B2 CoFe [Pm-3m]
functional: MS2
magnetic moment: 2.37 μ_B/atom
lab value: saturation moment per atom = 2.42 μB (magnetization)

Y2Sc2AlN5 [R-3m, no. 166]
functional: DFT-PBEsol
average volume per atom: 11.8 Å^3/atom